Computed values

[PBEsol] La3Pt2NiIn3 (P-62m), (10-10) surface, 6.6 Å film: DOS within ~0.2 eV of EF = 0.832 states/eV per atom
[rVV10] MoReS2Te2 (P3m1): DOS within ~0.4 eV of EF = 0.536 states/eV per atom
[LDA] Mo2STe3, Bi_Te (site 2 of 3) in a sheet, 1 in 18 (remark: doubtful): electron work function = 5.36 eV
[r2SCAN] Ba4CaAg (P4/mmm): volume per atom = 50.9 Å^3/atom
[HSE06] Ag4Al3 (R3), Ag_Al⁰, 28-atom cell, Ag-rich (remark: doubtful: it includes the strain energy of another functional's geometry): defect formation energy = -0.39 eV
[LDA] Al2PAs (I-42d) (remark: doubtful: it includes the strain energy of another functional's geometry): E_f = -0.53 eV/atom
[r2SCAN] TlAlI4 (P21/c), Al_Tl⁰, 24-atom cell: mean outward NN displacement Δr around the defect = -0.040 angstrom, maximum host-atom displacement Δr_max = 0.195 angstrom
[r2SCAN] Heusler ScPd2Al: volume per atom = 15.9 Å^3/atom
[HSE06] Li4IrO5 (I4/m) (remark: doubtful: it includes the strain energy of another functional's geometry): E_f = -1.39 eV/atom
[PBE0] Pb8S3Se4Te (P4/mmm), Br_Se (site 2 of 2), 1 in 8 (remark: doubtful): net spin magnetisation per cell = 0.000 μB, maximum site-projected spin moment = 0.001 μB
[PET-OMAD-S (machine-learned potential)] CsRbPb2Bi2 (Imm2), (010)-oriented surface, 14.0 Å film: surface energy per unit area = 0.19 J/m^2
[PBEsol] SrRh2Al2 (P4/nmm): DOS within ~0.2 eV of EF = 0.445 states/eV per atom, GH = 36.14 GPa, Hill Young's modulus EH = 97.00 GPa, c11 = 158.2 GPa, c12 = 61.09 GPa, c13 = 86.61 GPa
[PBEsol] MgAcReO6 (P312), (11-20) surface, 10.5 Å film: surface energy per unit area = 0.98 J/m^2
[HSE06] AgMnSe2 (R3m), (11-20)-oriented surface, 7.3 Å film (remark: not the ground state): maximum site-projected spin moment = 4.181 μB
[LDA] W4ReS9Te (Cm): DOS within ~0.4 eV of EF = 0.343 states/eV per atom, maximum site-projected spin moment = 0.006 μB
[PBEsol] KZnP (P63/mmc), Te_P, 1 in 8: substitution energy E_sub = 0.60 eV
[LDA] Nb3WSi2C6 (P3m1), Ta_Nb (site 1 of 3), 1 in 9: DOS within ~0.4 eV of EF = 0.452 states/eV per atom
[r2SCAN+D3(BJ)] Zr3V3C (Fd-3m), Ti_V (site 1 of 2), 1 in 12: DOS within ~0.4 eV of EF = 1.225 states/eV per atom
[PBEsol] Zn2SeTe (I-42d), (110)-oriented surface, 14.5 Å film: IP = 5.38 eV
[PBEsol+D3] NaH4O2I (P-1), Se_I, 1 in 6: substitution energy E_sub = 2.56 eV
[PBEsol] MgFe6Ge6 (P6/mmm): volume per atom = 12.9 Å^3/atom [experiment: volume 13.76 Å³/atom (diffraction)]
[HSE06] Ga13C2 (R-3m): DOS within ~0.4 eV of EF = 0.259 states/eV per atom
[r2SCAN] HfZrS2Te2, sheet: lattice parameter a = 3.820 angstrom, b lattice parameter = 6.601 angstrom, vertical distance between the top and bottom atoms = 3.751 angstrom
[optB88-vdW] HfZr2Cu (P4/mmm): DOS within ~0.2 eV of EF = 0.803 states/eV per atom, average electron speed at the Fermi level = 2.905 10⁵ m/s